DFT results

With HSE06, we obtain for MoPAs (Cmc21) (-2.25% biaxial strain in the (001) plane, other dimensions held) a calculated E_gap of 0.00 eV. Calculations on CrP (Cmcm) with SCAN+rVV10 yield a calculated E_gap of 0.00 eV. With OFR2, we obtain for CuAg2Pt3 (P-3m1) (+2% uniaxial strain along [11-20]) a calculated E_gap of 0.00 eV. Calculations on In4GaN5 (Imm2) with vdW-DF-cx yield a calculated E_gap of 0.00 eV. Experiment gives Ga0.2In0.8N (alloy, P63mc) a band gap of 0.98 eV (film, 10 K, photoluminescence).